{"compound": "CuSO4·5H2O", "space_group": "P-1", "method": "MS2", "length of lattice vector a [Å]": 5.978, "cell parameter along the b axis [Å]": 6.063, "unit-cell parameter c [Å]": 10.860, "α [°]": 77.59, "interaxial angle β [°]": 82.12, "unit-cell parameter γ [°]": 73.01, "measured": "a = 5.968, b = 6.096, c = 10.637 Å (single crystal, 100 K, single-crystal X-ray diffraction, on the paper's own axes)"}
{"compound": "AlVTe2O8", "space_group": "P21/c", "method": "HSEsol", "length of lattice vector a [Å]": 7.886, "cell parameter along the b axis [Å]": 4.793, "unit-cell parameter c [Å]": 17.469, "interaxial angle β [°]": 112.82, "measured": "a = 7.935 Å (298 K, X-ray diffraction, on the paper's own axes)"}
{"compound": "Be", "space_group": "P63/mmc", "method": "optB88-vdW", "length of lattice vector a [Å]": 2.262, "unit-cell parameter c [Å]": 3.544, "measured": "a = 2.28, c = 3.58 Å (hcp, 298 K)"}
{"compound": "BaGa2Ge2O8", "space_group": "P21/c", "method": "r²SCAN+D4", "length of lattice vector a [Å]": 8.794, "cell parameter along the b axis [Å]": 9.920, "unit-cell parameter c [Å]": 9.287, "interaxial angle β [°]": 90.28}
{"compound": "Ti5Si3", "space_group": "P63/mcm", "method": "OFR2", "length of lattice vector a [Å]": 7.416, "unit-cell parameter c [Å]": 5.086, "measured": "a = 7.444, c = 5.143 Å (hexagonal)"}
{"compound": "In", "space_group": "I4/mmm", "method": "SCAN", "length of lattice vector a [Å]": 3.157, "unit-cell parameter c [Å]": 5.231, "measured": "a = 3.252, c = 4.946 Å (tetragonal, 299 K)"}
{"compound": "lacunar spinel GaNb4S8", "method": "PBE0", "length of lattice vector a [Å]": 9.982, "measured": "a = 9.987 Å (50 K, diffraction)"}
{"compound": "EuIrGe3 (europium iridium germanide)", "space_group": "I4mm, No. 107", "method": "r²SCAN+D4", "length of lattice vector a [Å]": 4.409, "unit-cell parameter c [Å]": 10.023, "measured": "a = 4.43, c = 10.041 Å (tetragonal BaNiSn3-type, powder XRD)"}
{"compound": "B4C", "space_group": "Cm", "method": "r2SCAN", "length of lattice vector a [Å]": 8.756, "cell parameter along the b axis [Å]": 5.595, "unit-cell parameter c [Å]": 5.048, "interaxial angle β [°]": 118.83}
{"compound": "face-centered cubic iridium", "method": "vdW-DF3-opt2", "length of lattice vector a [Å]": 3.853, "measured": "a = 3.839 Å (293 K)"}
{"compound": "alpha-KLuW", "method": "vdW-DF2", "length of lattice vector a [Å]": 11.003, "cell parameter along the b axis [Å]": 10.445, "unit-cell parameter c [Å]": 7.714, "interaxial angle β [°]": 131.35, "measured": "a = 10.576, b = 10.214, c = 7.487 Å (single crystal, single-crystal X-ray diffraction, on the paper's own axes)"}
{"compound": "BaHgS2 (barium mercury sulfide)", "space_group": "Pmc21, No. 26", "method": "r2SCAN", "length of lattice vector a [Å]": 4.251, "cell parameter along the b axis [Å]": 14.477, "unit-cell parameter c [Å]": 7.398, "measured": "a = 4.217, b = 14.409, c = 7.335 Å (296 K, diffraction, on the paper's own axes)"}
{"compound": "HgIn2S4", "space_group": "Fd-3m", "method": "LAK", "length of lattice vector a [Å]": 11.078, "measured": "a = 10.812 Å"}
{"compound": "iron orthogermanate", "space_group": "Fd-3m, No. 227", "method": "HSE06", "length of lattice vector a [Å]": 8.421, "measured": "a = 8.408 Å (spinel, X-ray powder diffraction)"}
{"compound": "KYbW2O8", "space_group": "C2/c", "method": "BLYP", "length of lattice vector a [Å]": 11.133, "cell parameter along the b axis [Å]": 10.561, "unit-cell parameter c [Å]": 7.724, "interaxial angle β [°]": 131.94}
{"compound": "NaCaB5O6(OH)6·5H2O", "space_group": "P-1", "method": "HSEsol", "length of lattice vector a [Å]": 6.549, "cell parameter along the b axis [Å]": 8.650, "unit-cell parameter c [Å]": 12.648, "α [°]": 104.95, "interaxial angle β [°]": 90.53, "unit-cell parameter γ [°]": 108.64}